Relaxed structures from a DFT study of Rh on Li's site in LiTaO3 (R3c)

They can include metastable forms and reference structures, such as a clean host or a free molecule. Learned potentials proposed many of the starting structures, and made any amorphous part.

A periodic cell (Li37O114RhTa38, charge -1, atomic moments summing to 1 μB), relaxed in r2SCAN:
190
Lattice="7.706 10.3812 4.6005 12.8434 -1.483 -4.6005 -5.1374 11.8642 -4.6005" pbc="T T T"
O 8.363 8.938 -7.472
O 6.046 10.54 -7.387
O 8.612 11.733 -7.406
Li 10.282 8.942 -6.884
Li 5.112 8.88 -6.827
Li 7.685 13.377 -6.803
Ta 10.27 5.935 -6.184
Ta 2.562 10.374 -6.167
Ta 7.691 10.392 -6.186
Ta 10.284 14.803 -6.187
O -0.862 10.113 -5.269
O 12.242 2.993 -5.185
O 9.275 4.601 -5.228
O 6.796 5.743 -5.222
O 11.915 5.721 -5.222
O 4.499 7.465 -5.218
O 9.629 7.458 -5.212
O 1.582 9.031 -5.212
O 6.704 9.058 -5.186
O 11.826 9.064 -5.232
O 4.203 10.173 -5.199
O 9.337 10.172 -5.199
O -2.931 11.832 -5.218
O 1.908 11.901 -5.202
O 7.053 11.91 -5.174
O 12.191 11.927 -5.213
O 4.135 13.496 -5.217
O 9.272 13.518 -5.191
O 6.779 14.62 -5.214
O 11.935 14.639 -5.217
O 9.645 16.364 -5.223
O 11.841 17.95 -5.224
Li 10.294 2.926 -4.571
Li 2.581 7.406 -4.556
Li 7.708 7.422 -4.559
Li 12.839 7.415 -4.573
Li -0.06 11.866 -4.569
Li 10.266 11.861 -4.569
Li 7.727 16.3 -4.575
Li 12.857 16.32 -4.563
Li 5.133 11.858 -4.548
Ta -2.656 13.404 -3.96
Ta 7.708 4.446 -3.889
Ta 12.839 4.433 -3.884
Ta 0.007 8.888 -3.876
Ta 5.147 8.899 -3.872
Ta 10.269 8.905 -3.887
Ta 2.565 13.345 -3.875
Ta 7.7 13.339 -3.865
Ta 12.838 13.356 -3.879
Ta 10.274 17.784 -3.889
Ta 15.417 17.834 -3.875
Ta 10.237 -0.041 -3.839
O 3.608 3.124 -2.953
O 8.568 -0.191 -2.905
O 5.783 1.523 -2.923
O 10.914 1.511 -2.897
O 8.704 3.128 -2.918
O 13.834 3.148 -2.878
O 11.188 4.236 -2.92
O 6.069 4.258 -2.925
O 3.221 5.982 -2.919
O 8.356 5.983 -2.925
O 13.488 5.986 -2.933
O 1.006 7.561 -2.917
O 6.137 7.571 -2.903
O 11.275 7.577 -2.926
O -1.647 8.697 -2.924
O 3.488 8.697 -2.917
O 8.627 8.693 -2.913
O 13.76 8.692 -2.926
O 0.626 10.432 -2.927
O 5.784 10.43 -2.905
O 10.921 10.434 -2.924
O 16.055 10.443 -2.915
O 3.573 12.025 -2.913
O 8.704 12.022 -2.907
O 13.824 12.026 -2.928
O -1.577 12.098 -2.914
O 16.344 13.135 -2.906
O 0.927 13.157 -2.912
O 6.052 13.151 -2.899
O 11.19 13.15 -2.918
O -1.935 14.895 -2.9
O 3.217 14.878 -2.922
O 8.359 14.875 -2.915
O 13.495 14.887 -2.922
O 1.01 16.479 -2.915
O 6.143 16.452 -2.928
O 11.285 16.478 -2.917
O 16.415 16.483 -2.926
O 3.501 17.589 -2.921
O 8.626 17.578 -2.926
O 13.77 17.598 -2.922
O 10.91 19.323 -2.916
Li 7.692 1.489 -2.259
Li 0.011 5.907 -2.266
Li 5.142 5.932 -2.255
Li 10.278 5.927 -2.282
Li 15.408 5.928 -2.27
Li 2.553 10.389 -2.261
Li 7.707 10.378 -2.262
Li 12.838 10.374 -2.271
Li -0.014 14.836 -2.271
Li 10.28 14.835 -2.262
Li 15.417 14.837 -2.276
Li 7.746 19.25 -2.264
Li 5.132 14.827 -2.245
Ta 10.275 2.941 -1.591
Ta 5.149 2.975 -1.575
Ta 2.575 7.428 -1.574
Ta 7.718 7.407 -1.582
Ta 12.843 7.399 -1.593
Ta 17.966 7.421 -1.574
Ta -0.045 11.889 -1.606
Ta 5.138 11.866 -1.569
Ta 10.281 11.866 -1.581
Ta 15.393 11.879 -1.57
Ta 2.579 16.313 -1.562
Ta 7.712 16.302 -1.578
Ta 12.855 16.315 -1.58
Ta 5.2 20.648 -1.648
Ta 0.106 2.932 -1.535
O 19.221 10.73 -0.718
O 4.162 1.68 -0.611
O 6.806 2.759 -0.631
O 1.84 3.007 -0.643
O 4.53 4.523 -0.63
O 9.619 4.484 -0.627
O 1.575 6.117 -0.605
O 6.723 6.094 -0.608
O 11.841 6.066 -0.643
O 4.224 7.216 -0.619
O 9.366 7.202 -0.624
O 14.489 7.206 -0.624
O 7.068 8.942 -0.613
O 12.203 8.935 -0.638
O 17.306 8.921 -0.576
O 1.925 8.957 -0.624
O 4.135 10.544 -0.614
O 9.275 10.536 -0.628
O 14.387 10.522 -0.645
O 1.628 11.659 -0.626
O 6.788 11.651 -0.609
O 11.921 11.659 -0.619
O 4.492 13.39 -0.603
O 9.637 13.393 -0.618
O 14.73 13.424 -0.635
O 1.569 14.991 -0.615
O 6.705 14.984 -0.628
O 11.849 14.995 -0.628
O 4.226 16.102 -0.62
O 9.362 16.103 -0.619
O 1.938 17.841 -0.614
O 7.06 17.821 -0.614
O 4.147 19.426 -0.624
O 1.63 20.515 -0.633
O 16.933 11.692 -0.517
Li 7.703 4.441 0.046
Li 5.133 8.902 0.043
Li 10.29 8.891 -0.001
Li 15.387 8.887 0.046
Li 2.559 13.347 0.038
Li 12.834 13.351 0.043
Li 2.655 4.562 0.056
Li 7.71 13.351 0.053
Li 5.136 17.779 0.052
Ta 5.153 5.941 0.73
Ta 10.272 5.879 0.691
Ta 2.554 10.406 0.715
Ta 7.715 10.363 0.714
Ta 12.866 10.369 0.707
Ta 5.161 14.815 0.741
Ta 10.286 14.833 0.724
O 10.979 7.415 1.642
O 11.205 10.137 1.633
O 3.498 5.732 1.672
O 5.786 7.482 1.672
O 8.734 9.032 1.666
O 13.842 9.04 1.68
O 3.57 9.075 1.678
O 6.074 10.194 1.7
O 8.41 11.894 1.662
O 6.205 13.534 1.656
O 8.649 14.607 1.681
O 5.787 16.365 1.68
Li 10.387 11.84 2.215
Li 7.692 7.401 2.339
Li 5.146 11.922 2.312
Rh 7.967 10.962 4.139

A periodic cell (Li37O114RhTa38, charge +1, atomic moments summing to 1 μB), relaxed in r2SCAN:
190
Lattice="7.706 10.3812 4.6005 12.8434 -1.483 -4.6005 -5.1374 11.8642 -4.6005" pbc="T T T"
Rh 7.679 10.382 -8.9
O 8.381 8.956 -7.555
O 8.58 11.698 -7.543
O 5.988 10.532 -7.368
Li 10.29 8.894 -6.863
Li 7.691 13.376 -6.86
Li 5.089 8.856 -6.833
Ta 10.282 5.931 -6.172
Ta 2.556 10.372 -6.17
Ta 10.267 14.828 -6.171
Ta 7.671 10.377 -6.105
O 12.195 3.006 -5.223
O 9.271 4.609 -5.22
O 6.788 5.722 -5.224
O 11.919 5.725 -5.218
O 4.496 7.463 -5.221
O 9.622 7.47 -5.233
O 1.565 9.05 -5.214
O 6.72 9.031 -5.185
O 11.829 9.061 -5.225
O -0.908 10.155 -5.232
O 4.201 10.165 -5.207
O 9.338 10.187 -5.213
O 1.918 11.911 -5.216
O 7.047 11.905 -5.188
O 12.197 11.914 -5.221
O 4.129 13.501 -5.219
O 9.261 13.497 -5.226
O 6.782 14.615 -5.222
O 11.917 14.617 -5.221
O 9.628 16.357 -5.217
O 11.84 17.954 -5.221
Li 10.273 2.961 -4.567
Li 2.567 7.409 -4.561
Li 12.838 7.414 -4.566
Li -0.001 11.851 -4.571
Li 10.275 11.867 -4.555
Li 7.704 16.308 -4.564
Li 12.826 16.304 -4.569
Li 7.71 7.394 -4.544
Li 5.118 11.86 -4.549
Ta 10.222 -0.003 -3.863
Ta 7.711 4.446 -3.88
Ta 12.839 4.442 -3.873
Ta -0.006 8.894 -3.875
Ta 5.119 8.889 -3.857
Ta 10.273 8.891 -3.871
Ta 2.559 13.337 -3.881
Ta 12.838 13.347 -3.875
Ta -2.531 13.363 -3.913
Ta 7.706 13.358 -3.859
Ta 15.402 17.728 -3.915
Ta 10.268 17.794 -3.874
O 8.584 -0.185 -2.926
O 5.775 1.532 -2.921
O 10.918 1.517 -2.925
O 3.569 3.124 -2.915
O 8.707 3.12 -2.921
O 13.845 3.122 -2.919
O 6.056 4.248 -2.923
O 11.191 4.231 -2.922
O 3.21 5.981 -2.919
O 8.347 5.978 -2.922
O 13.483 5.975 -2.925
O 0.997 7.573 -2.915
O 6.13 7.57 -2.906
O 11.272 7.569 -2.923
O -1.658 8.687 -2.924
O 3.478 8.688 -2.912
O 8.623 8.688 -2.919
O 13.756 8.688 -2.927
O 0.632 10.432 -2.921
O 5.774 10.427 -2.918
O 10.914 10.427 -2.923
O 16.054 10.426 -2.923
O -1.592 12.028 -2.915
O 3.565 12.027 -2.917
O 8.707 12.027 -2.915
O 13.846 12.023 -2.921
O 0.91 13.14 -2.923
O 6.056 13.143 -2.912
O 11.194 13.142 -2.919
O 16.332 13.137 -2.918
O -1.927 14.873 -2.923
O 3.21 14.877 -2.919
O 8.358 14.882 -2.917
O 13.489 14.884 -2.926
O 1 16.474 -2.918
O 6.142 16.464 -2.921
O 11.283 16.478 -2.92
O 16.403 16.466 -2.924
O 3.491 17.586 -2.923
O 8.625 17.586 -2.919
O 13.772 17.602 -2.922
O 10.907 19.332 -2.921
Li 7.688 1.492 -2.256
Li -0.006 5.935 -2.267
Li 5.132 5.933 -2.258
Li 10.27 5.924 -2.268
Li 15.397 5.919 -2.266
Li 2.559 10.38 -2.267
Li 7.702 10.379 -2.258
Li 12.838 10.377 -2.268
Li -0.002 14.831 -2.26
Li 5.137 14.826 -2.261
Li 10.278 14.831 -2.262
Li 15.408 14.817 -2.255
Li 7.716 19.267 -2.265
Ta 0.019 2.988 -1.606
Ta 5.151 2.982 -1.589
Ta 10.271 2.955 -1.579
Ta 2.558 7.408 -1.57
Ta 7.703 7.411 -1.572
Ta 12.842 7.409 -1.579
Ta 17.929 7.419 -1.612
Ta -0.01 11.866 -1.579
Ta 5.135 11.863 -1.572
Ta 10.274 11.86 -1.573
Ta 15.407 11.861 -1.582
Ta 2.575 16.29 -1.597
Ta 7.705 16.311 -1.57
Ta 12.847 16.31 -1.577
Ta 5.164 20.725 -1.617
O 2.04 0.067 -0.694
O 4.156 1.66 -0.598
O 1.653 2.764 -0.63
O 6.79 2.763 -0.624
O 4.493 4.502 -0.621
O 9.628 4.487 -0.623
O 1.557 6.083 -0.619
O 6.699 6.092 -0.612
O 11.839 6.081 -0.629
O 4.208 7.209 -0.612
O 9.353 7.2 -0.62
O 14.491 7.2 -0.625
O 1.917 8.946 -0.622
O 7.063 8.944 -0.619
O 12.204 8.942 -0.631
O 17.328 8.944 -0.614
O 4.126 10.541 -0.619
O 9.267 10.542 -0.62
O 14.412 10.533 -0.626
O 19.552 10.517 -0.641
O 17.061 11.65 -0.617
O 1.639 11.661 -0.621
O 6.781 11.653 -0.619
O 11.926 11.655 -0.626
O 4.49 13.398 -0.619
O 9.635 13.396 -0.618
O 14.768 13.391 -0.62
O 1.565 14.994 -0.619
O 6.702 14.988 -0.615
O 11.845 14.99 -0.617
O 4.211 16.11 -0.618
O 9.356 16.105 -0.619
O 7.06 17.84 -0.618
O 1.912 17.852 -0.633
O 4.128 19.44 -0.629
O 1.642 20.596 -0.633
Li 7.703 4.45 0.032
Li 2.568 4.454 0.039
Li 5.136 8.899 0.021
Li 10.276 8.895 0.014
Li 15.395 8.887 0.039
Li 7.706 13.34 0.024
Li 12.845 13.34 0.033
Li 2.567 13.35 0.036
Li 5.144 17.793 0.034
Ta 5.131 5.93 0.724
Ta 10.275 5.912 0.711
Ta 2.55 10.393 0.709
Ta 7.703 10.375 0.727
Ta 12.85 10.377 0.716
Ta 5.134 14.829 0.724
Ta 10.286 14.83 0.717
O 11.199 10.156 1.649
O 3.484 5.719 1.683
O 10.939 7.448 1.661
O 5.776 7.465 1.688
O 8.711 9.048 1.672
O 3.555 9.056 1.679
O 13.841 9.052 1.683
O 6.046 10.174 1.673
O 8.35 11.912 1.673
O 6.138 13.507 1.686
O 8.625 14.626 1.677
O 5.775 16.364 1.681
Li 7.713 7.417 2.289
Li 10.278 11.838 2.311
Li 5.138 11.859 2.327

A periodic cell (Li37O114RhTa38, charge +3, atomic moments summing to 1 μB), relaxed in r2SCAN with forces of up to 0.12 eV/Å left:
190
Lattice="7.706 10.3812 4.6005 12.8434 -1.483 -4.6005 -5.1374 11.8642 -4.6005" pbc="T T T"
Rh 7.684 10.409 -8.939
O 8.352 9.016 -7.643
O 6.158 10.515 -7.612
O 8.572 11.616 -7.646
Li 5.116 8.874 -6.898
Li 10.294 8.899 -6.903
Li 7.691 13.374 -6.883
Ta 10.301 5.941 -6.176
Ta 2.559 10.351 -6.173
Ta 10.255 14.842 -6.178
Ta 7.691 10.373 -6.065
O 9.622 7.484 -5.259
O 4.237 10.168 -5.26
O 9.254 13.486 -5.261
O 12.201 2.992 -5.234
O 9.274 4.619 -5.236
O 6.792 5.72 -5.24
O 11.927 5.724 -5.225
O 4.499 7.467 -5.241
O 6.723 9.023 -5.228
O 1.563 9.052 -5.221
O 11.832 9.063 -5.24
O -0.936 10.182 -5.231
O 9.358 10.204 -5.242
O 1.935 11.906 -5.234
O 7.026 11.903 -5.233
O 12.204 11.919 -5.239
O 4.127 13.506 -5.238
O 6.786 14.612 -5.243
O 11.913 14.615 -5.238
O 9.633 16.363 -5.224
O 11.86 17.972 -5.228
Li 10.285 2.993 -4.593
Li 2.566 7.41 -4.575
Li 7.716 7.388 -4.554
Li 12.847 7.415 -4.575
Li 0.033 11.835 -4.591
Li 5.11 11.866 -4.557
Li 10.289 11.88 -4.563
Li 7.703 16.314 -4.577
Li 12.81 16.302 -4.593
Ta -2.436 13.383 -3.971
Ta 15.397 17.674 -3.956
Ta 10.157 0.075 -3.938
Ta 12.848 4.444 -3.877
Ta 7.733 4.45 -3.902
Ta -0.01 8.896 -3.878
Ta 5.107 8.89 -3.869
Ta 10.291 8.878 -3.874
Ta 2.559 13.327 -3.899
Ta 7.712 13.371 -3.871
Ta 12.831 13.364 -3.9
Ta 10.273 17.802 -3.879
O 10.933 1.51 -2.955
O 8.618 -0.186 -2.928
O 5.78 1.536 -2.939
O 3.57 3.132 -2.936
O 8.713 3.114 -2.946
O 13.854 3.113 -2.938
O 6.058 4.248 -2.938
O 11.193 4.227 -2.94
O 3.215 5.989 -2.938
O 8.349 5.977 -2.935
O 13.487 5.97 -2.928
O 0.996 7.582 -2.924
O 6.135 7.58 -2.933
O 11.28 7.562 -2.932
O -1.666 8.69 -2.94
O 3.473 8.694 -2.93
O 8.629 8.688 -2.944
O 13.758 8.685 -2.937
O 0.633 10.437 -2.938
O 5.775 10.428 -2.945
O 10.915 10.426 -2.941
O 16.048 10.428 -2.942
O -1.586 12.023 -2.947
O 3.568 12.027 -2.933
O 8.71 12.028 -2.943
O 13.845 12.024 -2.933
O 0.909 13.143 -2.947
O 6.062 13.14 -2.936
O 11.199 13.143 -2.936
O 16.335 13.136 -2.935
O -1.928 14.86 -2.934
O 3.214 14.878 -2.933
O 8.359 14.887 -2.933
O 13.496 14.889 -2.948
O 1.006 16.477 -2.932
O 6.148 16.47 -2.932
O 11.292 16.481 -2.938
O 16.401 16.48 -2.928
O 3.495 17.585 -2.938
O 8.634 17.594 -2.926
O 13.778 17.61 -2.947
O 10.921 19.346 -2.944
Li 7.687 1.495 -2.256
Li 5.139 5.948 -2.273
Li 10.275 5.923 -2.28
Li 15.4 5.918 -2.28
Li -0.006 5.96 -2.283
Li 2.56 10.383 -2.282
Li 7.705 10.38 -2.279
Li 12.831 10.372 -2.278
Li 0.01 14.836 -2.263
Li 5.149 14.822 -2.276
Li 10.28 14.835 -2.29
Li 15.412 14.813 -2.264
Li 7.714 19.275 -2.282
Ta 0.068 3.048 -1.68
Ta 17.917 7.424 -1.652
Ta 5.17 3.01 -1.635
Ta 10.274 2.956 -1.593
Ta 2.56 7.406 -1.578
Ta 7.708 7.419 -1.59
Ta 12.852 7.41 -1.58
Ta -0.01 11.87 -1.595
Ta 5.14 11.86 -1.591
Ta 10.274 11.861 -1.593
Ta 15.369 11.865 -1.628
Ta 2.59 16.273 -1.629
Ta 7.704 16.322 -1.578
Ta 12.862 16.326 -1.602
Ta 5.156 20.714 -1.64
O 1.831 0.039 -0.659
O 4.14 1.608 -0.667
O 17.348 8.97 -0.654
O 17.097 11.665 -0.668
O 1.899 17.873 -0.665
O 1.656 2.76 -0.643
O 6.777 2.756 -0.638
O 4.493 4.488 -0.625
O 9.63 4.487 -0.635
O 1.553 6.084 -0.637
O 6.694 6.1 -0.632
O 11.84 6.087 -0.632
O 4.208 7.208 -0.62
O 9.354 7.199 -0.633
O 14.502 7.198 -0.639
O 1.922 8.947 -0.631
O 7.067 8.949 -0.64
O 12.207 8.94 -0.626
O 19.664 10.437 -0.624
O 4.128 10.545 -0.631
O 9.271 10.544 -0.639
O 14.424 10.541 -0.625
O 11.925 11.645 -0.638
O 1.643 11.664 -0.636
O 6.785 11.653 -0.643
O 4.506 13.4 -0.632
O 9.643 13.401 -0.635
O 14.781 13.389 -0.637
O 1.568 15.004 -0.635
O 6.709 14.996 -0.618
O 11.859 14.99 -0.638
O 4.209 16.113 -0.622
O 9.362 16.108 -0.637
O 7.065 17.856 -0.635
O 4.125 19.434 -0.649
O 1.691 20.686 -0.629
Li 2.567 4.471 0.027
Li 7.698 4.452 0.008
Li 5.143 8.904 -0.011
Li 10.271 8.897 -0.006
Li 15.394 8.878 0.016
Li 7.712 13.337 -0.025
Li 12.855 13.329 0.001
Li 2.577 13.356 0.006
Li 5.16 17.789 0.018
Ta 5.136 5.932 0.714
Ta 10.273 5.908 0.692
Ta 2.542 10.4 0.685
Ta 7.707 10.381 0.699
Ta 12.846 10.379 0.712
Ta 5.139 14.83 0.714
Ta 10.325 14.844 0.67
O 8.712 9.055 1.649
O 8.354 11.926 1.642
O 3.488 5.71 1.673
O 5.788 7.467 1.688
O 10.92 7.455 1.668
O 3.562 9.063 1.676
O 13.857 9.062 1.676
O 6.053 10.178 1.65
O 11.197 10.174 1.678
O 6.139 13.498 1.694
O 8.638 14.647 1.66
O 5.77 16.37 1.673
Li 7.73 7.42 2.238
Li 5.115 11.845 2.223
Li 10.265 11.862 2.232

A periodic cell (Li37O114RhTa38, charge +5, atomic moments summing to 2.8 μB), relaxed in r2SCAN:
190
Lattice="7.706 10.3812 4.6005 12.8434 -1.483 -4.6005 -5.1374 11.8642 -4.6005" pbc="T T T"
O 8.389 8.898 -7.465
O 6.076 10.527 -7.465
O 8.642 11.716 -7.464
Li 5.095 8.892 -6.866
Li 10.294 8.866 -6.868
Li 7.717 13.381 -6.866
Ta 7.703 10.379 -6.268
Ta 10.296 5.907 -6.145
Ta 2.532 10.369 -6.145
Ta 10.278 14.862 -6.145
O 12.165 2.991 -5.199
O 9.269 4.595 -5.213
O 6.79 5.718 -5.226
O 11.937 5.713 -5.213
O 9.643 7.443 -5.216
O 4.508 7.469 -5.248
O 1.543 9.045 -5.213
O 6.721 9.106 -5.164
O 11.821 9.07 -5.247
O -0.928 10.209 -5.199
O 4.189 10.168 -5.216
O 9.297 10.167 -5.164
O 1.909 11.914 -5.213
O 7.09 11.867 -5.164
O 12.196 11.921 -5.226
O 4.121 13.501 -5.225
O 9.275 13.529 -5.216
O 6.778 14.601 -5.247
O 11.928 14.629 -5.213
O 9.626 16.381 -5.213
O 11.87 17.939 -5.199
Li 7.71 7.431 -4.66
Li 5.144 11.846 -4.662
Li 10.251 11.861 -4.66
Li 10.246 2.941 -4.582
Li 2.568 7.418 -4.579
Li 12.833 7.414 -4.579
Li -0.012 11.895 -4.582
Li 7.704 16.305 -4.579
Li 12.872 16.302 -4.582
Ta 7.684 4.404 -3.9
Ta 12.857 4.452 -3.853
Ta -0.009 8.878 -3.853
Ta 5.122 8.886 -3.893
Ta 10.286 8.893 -3.893
Ta 2.536 13.383 -3.9
Ta 7.698 13.36 -3.892
Ta 12.886 13.352 -3.9
Ta 10.257 17.808 -3.853
Ta 10.196 -0.056 -3.841
Ta -2.583 13.437 -3.842
Ta 15.492 17.758 -3.842
Li 7.702 10.379 -3.357
O 10.927 1.495 -2.953
O -1.606 12.029 -2.953
O 13.784 17.617 -2.952
O 8.592 -0.19 -2.912
O 5.755 1.523 -2.908
O 3.574 3.14 -2.939
O 8.707 3.097 -2.941
O 13.874 3.125 -2.93
O 6.051 4.225 -2.914
O 11.201 4.222 -2.923
O 8.361 5.945 -2.91
O 3.202 5.975 -2.937
O 13.495 5.976 -2.92
O 0.992 7.566 -2.92
O 6.131 7.567 -2.919
O 11.296 7.576 -2.924
O -1.666 8.663 -2.93
O 3.476 8.671 -2.923
O 8.63 8.674 -2.923
O 13.768 8.685 -2.937
O 0.619 10.429 -2.924
O 5.761 10.43 -2.924
O 10.923 10.426 -2.919
O 16.036 10.425 -2.939
O 3.532 12.026 -2.909
O 8.715 12.035 -2.923
O 13.858 12.028 -2.915
O 6.052 13.147 -2.918
O 16.346 13.122 -2.907
O 0.893 13.151 -2.941
O 11.212 13.168 -2.91
O -1.897 14.894 -2.913
O 3.197 14.887 -2.915
O 8.334 14.894 -2.924
O 13.506 14.892 -2.942
O 16.411 16.436 -2.913
O 1.006 16.495 -2.908
O 6.138 16.48 -2.937
O 11.286 16.489 -2.924
O 3.497 17.576 -2.938
O 8.62 17.598 -2.919
O 10.9 19.352 -2.931
Li 10.319 5.913 -2.35
Li 2.524 10.346 -2.351
Li 10.261 14.88 -2.351
Li 7.666 1.49 -2.253
Li 5.129 5.932 -2.268
Li 15.33 5.891 -2.284
Li 0 6.018 -2.285
Li 12.84 10.374 -2.268
Li 5.137 14.832 -2.268
Li 15.418 14.793 -2.253
Li 0.021 14.856 -2.253
Li 7.775 19.23 -2.285
Ta 0.046 3.153 -1.687
Ta 7.725 7.328 -1.668
Ta 17.789 7.362 -1.687
Ta 5.048 11.885 -1.668
Ta 10.334 11.926 -1.668
Ta 5.272 20.624 -1.687
Ta 10.278 2.909 -1.625
Ta 5.102 2.967 -1.584
Ta 2.559 7.398 -1.587
Ta 12.856 7.415 -1.587
Ta 15.422 11.834 -1.584
Ta -0.055 11.884 -1.626
Ta 2.583 16.338 -1.584
Ta 7.693 16.325 -1.586
Ta 12.884 16.346 -1.626
O 4.044 1.622 -0.666
O 17.116 11.591 -0.667
O 1.946 17.927 -0.666
O 1.691 -0.013 -0.621
O 1.611 2.736 -0.626
O 6.756 2.752 -0.62
O 4.486 4.488 -0.595
O 9.614 4.475 -0.65
O 1.538 6.071 -0.644
O 6.692 6.097 -0.622
O 11.832 6.096 -0.635
O 4.197 7.18 -0.621
O 9.326 7.228 -0.604
O 14.517 7.197 -0.645
O 1.927 8.946 -0.636
O 6.974 8.897 -0.607
O 12.227 8.944 -0.621
O 17.368 8.926 -0.627
O 19.711 10.37 -0.619
O 4.161 10.55 -0.603
O 9.351 10.491 -0.607
O 14.413 10.541 -0.594
O 11.917 11.647 -0.622
O 1.631 11.677 -0.649
O 6.782 11.752 -0.607
O 4.498 13.397 -0.623
O 9.62 13.362 -0.604
O 14.781 13.375 -0.621
O 1.569 15.014 -0.62
O 6.684 15.016 -0.62
O 11.861 14.989 -0.648
O 4.207 16.111 -0.595
O 9.348 16.098 -0.636
O 7.052 17.872 -0.645
O 4.128 19.478 -0.626
O 1.708 20.784 -0.62
Li 5.037 8.841 -0.186
Li 10.367 8.839 -0.19
Li 7.702 13.457 -0.185
Li 7.665 4.44 0.016
Li 12.865 13.317 0.017
Li 2.577 13.381 0.016
Li 2.566 4.495 0.055
Li 15.367 8.874 0.054
Li 5.174 17.77 0.054
Ta 7.703 10.379 0.263
Ta 10.245 5.832 0.624
Ta 2.493 10.452 0.623
Ta 10.369 14.855 0.623
Ta 5.133 5.924 0.72
Ta 12.845 10.383 0.72
Ta 5.127 14.832 0.72
O 10.903 7.45 1.645
O 3.563 9.073 1.647
O 8.639 14.618 1.646
O 3.494 5.742 1.691
O 5.795 7.496 1.696
O 13.824 9.055 1.69
O 11.155 10.171 1.698
O 6.158 13.474 1.697
O 5.789 16.344 1.69
O 8.557 9.145 1.824
O 6.206 10.259 1.824
O 8.346 11.737 1.823
Li 7.697 7.317 2.247
Li 5.052 11.916 2.245
Li 10.357 11.907 2.247
Rh 7.703 10.38 3.118

A periodic cell (Li15O48RhTa16, charge +2), relaxed in r2SCAN with forces of up to 0.12 eV/Å left:
80
Lattice="5.1374 -8.8982 0 -5.1374 -8.8982 0 -5.1374 -2.9661 -9.201" pbc="T T T"
Li -5.154 -11.803 -9.167
Li -2.615 -7.458 -9.163
Li -7.64 -7.432 -9.165
Ta -5.138 -14.832 -8.46
Ta -7.757 -10.383 -8.453
Ta -2.548 -10.425 -8.453
Ta -5.115 -5.895 -8.451
O -4.151 -16.155 -7.478
O -6.776 -15.023 -7.48
O -1.641 -15.034 -7.523
O -4.481 -13.315 -7.484
O -6.707 -11.698 -7.521
O -4.219 -10.599 -7.505
O -1.925 -8.857 -7.524
O -7.068 -8.841 -7.511
O -4.122 -7.251 -7.507
O -4.197 -19.443 -7.424
O -1.612 -11.709 -7.424
O -4.463 -4.434 -7.434
Li -5.138 -8.895 -7.184
Li -2.535 -13.366 -6.843
Li -0.032 -8.92 -6.841
Li -2.57 -4.413 -6.844
Ta -2.609 -16.313 -6.206
Ta -5.121 -11.908 -6.21
Ta -0.001 -11.87 -6.208
Ta -2.542 -7.385 -6.206
O -3.53 -17.613 -5.167
O -3.205 -14.771 -5.218
O -6.15 -13.194 -5.217
O -1.027 -13.155 -5.183
O -3.533 -12.047 -5.165
O -5.847 -10.345 -5.212
O -0.599 -10.324 -5.188
O -3.532 -8.79 -5.211
O -6.033 -7.564 -5.213
O -0.916 -7.628 -5.211
O -3.212 -5.93 -5.172
O -3.507 -3.211 -5.181
Li -0.007 -14.723 -4.618
Li -2.47 -10.431 -4.63
Li 2.479 -10.441 -4.621
Li 0.003 -5.934 -4.511
Ta -5.139 -8.902 -4.162
Ta -2.585 -13.38 -3.881
Ta -0.021 -8.874 -3.88
Ta -2.537 -4.448 -3.883
O -1.552 -14.661 -2.894
O -4.212 -13.567 -2.899
O 0.92 -13.586 -2.905
O -1.945 -11.797 -2.911
O 1.028 -10.208 -2.903
O -1.644 -9.119 -2.891
O 0.633 -7.358 -2.906
O -1.555 -5.761 -2.897
O -1.937 -2.91 -2.899
O -1.585 -17.929 -2.805
O -4.226 -10.204 -2.805
O -4.46 -7.46 -2.804
Li 0 -11.863 -2.406
Li -2.49 -7.402 -2.253
Li 2.518 -7.353 -2.255
Li -0.028 -3.04 -2.257
Ta 0.021 -14.745 -1.568
Ta -2.506 -10.448 -1.57
Ta 2.485 -10.408 -1.568
Rh -5.136 -8.898 -1.531
Ta -0.001 -5.937 -1.547
O -0.973 -16.202 -0.618
O -0.678 -13.287 -0.584
O -3.539 -11.697 -0.571
O 1.571 -11.739 -0.582
O -0.899 -10.569 -0.577
O 1.915 -8.88 -0.576
O -3.264 -8.849 -0.624
O -1.038 -7.242 -0.604
O 1.652 -6.175 -0.602
O -3.515 -6.112 -0.567
O -0.613 -4.375 -0.609
O -0.898 -1.64 -0.616
